Calculated properties

| Crystal | Symmetry | System | Method | Remark | Result | observed |
|---|---|---|---|---|---|---|
| tetragonal Zn2GePbP4 | I-4, #82 | - | HSE06 | doubtful | electron band mass 0.33 mₑ | - |
| orthorhombic cobalt gallium oxide (CoGa2O6) | Pnnm, #58 | FM | HSE06 | - | net spin moment 0.33 μB per atom | - |
| tetragonal intermetallic Pd8Li | I4/mmm, #139 | - | HSE03 | - | DOS near EF (about ±0.2 eV) 0.965 states/eV per atom | - |
| tetragonal intermetallic WRu8 | I4/mmm, #139 | under +3% shear between [001] and [110] | r²SCAN | - | mean distance to the closest neighbouring atom 2.648 Å; minimum distance from Ru to its nearest neighbors 2.640 Å; distance from ruthenium to the furthest atom in its first coordination sphere 2.761 Å | - |
| tetragonal Rb2SnH5F | I4mm, #107 | - | PET-MAD-S 1.6 (machine-learned potential) | - | formation enthalpy -0.53 eV per atom | - |
| L12-ordered CoPt3 | - | +1.5% axial strain in the [110] direction | BEEF-vdW | - | largest single-site spin moment (m_max) 2.047 μB; uniaxial stress (+ tensile, − compressive) 3.126 GPa | unstrained CoPt3 (L1_2 ordered, Pm-3m): ordered moment = 1.64 μB (for Co, bulk, chemically ordered, polarized neutron scattering) |
| Cd5SnS5Se | Cm | - | GGA-PBEsol | - | calculated Eg (direct) 1.688 eV | - |
| tetragonal intermetallic Pd5Au2Cu | I4/mmm, #139 | +0.75% axial strain in the [100] direction | r²SCAN | - | lattice parameter c 7.973 Å; ρ 13.45 g/cm^3; mean distance to the closest neighbouring atom 2.758 Å; minimum distance from Cu to its nearest neighbors 2.758 Å; distance from copper to the furthest atom in its first coordination sphere 2.794 Å; avg. transverse strain εT -0.271 % | - |
| rhombohedral indium gallium aluminum phosphide (InGaAl5P7) | R3m, #160 | +2% equibiaxial strain in (0001) | revPBE0 | - | calculated Eg (direct) 2.894 eV; energy relative to the unstrained structure 9.777 meV/atom; avg. in-plane stress (+ = tension) 3.557 GPa | - |
| U2Nb | P6/mmm | - | PET-MAD-S 1.6 (machine-learned potential) | - | compression modulus 132 GPa | - |
| monoclinic NbSn3S2Se6 | P2/m, #10 | uniaxial strain ∥ [001]: -1.5%, transverse dimensions constant | rev-vdW-DF2 | - | DOS near EF (about ±0.4 eV) 0.295 states/eV per atom; energy relative to the unstrained structure 2.002 meV/atom; uniaxial stress (+ tensile, − compressive) -1.615 GPa | - |
| orthorhombic intermetallic SrZnGa2 | Cmcm, #63 | - | MACE-MPA-0 (machine-learned potential) | - | volume 21.7 Å³ per atom | - |
| La4Y2Si3Se3 | C2/m | - | vdW-DF3-opt1 | - | DOS near EF (about ±0.4 eV) 0.418 states/eV per atom | - |
| M'-LuTaO4 | P2/c, #13 | -2% equibiaxial strain in (100) | mBJ | doubtful | directional harmonic mean hole mass ⟨1/mh*⟩⁻¹ 3.149 mₑ | - |
| rhombohedral Cd5Zn2S6Se | R3m, #160 | -3% axial strain in the [0001] direction | r²SCAN | - | volume 23.9 Å³ per atom | - |
| Zn8Te3Se5 | Cm | - | B3LYP | - | calculated Eg (direct) 2.055 eV | - |
| rhombohedral HgIn4Sb4S | R3m, #160 | - | GGA-PBEsol | - | volume 32.9 Å³ per atom | - |
| La4Al3In | C2/m | - | GGA-PBEsol | - | volume 26.3 Å³ per atom | - |
| monoclinic yttrium scandium indium nitride (YSc2InN4) | Cm, #8 | - | HSE06 | - | calculated Eg (direct) 2.426 eV | - |
| cubic intermetallic YMg2La | Fm-3m, #225 | - | r²SCAN | - | formation enthalpy -0.13 eV per atom | - |
| HfTaS2Te2 | P3m1 | - | SevenNet-0 (machine-learned potential) | doubtful: it includes the strain energy of another functional's geometry | formation enthalpy -0.94 eV per atom | - |
| GdAuCu4 | F-43m | - | GGA-PBEsol | - | electron spin polarization in an energy window around EF -16.70 % | - |
| hexagonal cadmium selenide (CdSe) | P6_3/mmc, #194 | NiAs-type before relaxation | r²SCAN+D3(BJ) | - | volume 22.9 Å³ per atom | CdSe (P63mc): volume = 28.05 Å³/atom (diffraction) |
| orthorhombic calcium tin fluoride (Ca3SnF2) | Cmcm, #63 | - | SevenNet-l3i5 (machine-learned potential) | - | volume 22.9 Å³ per atom | - |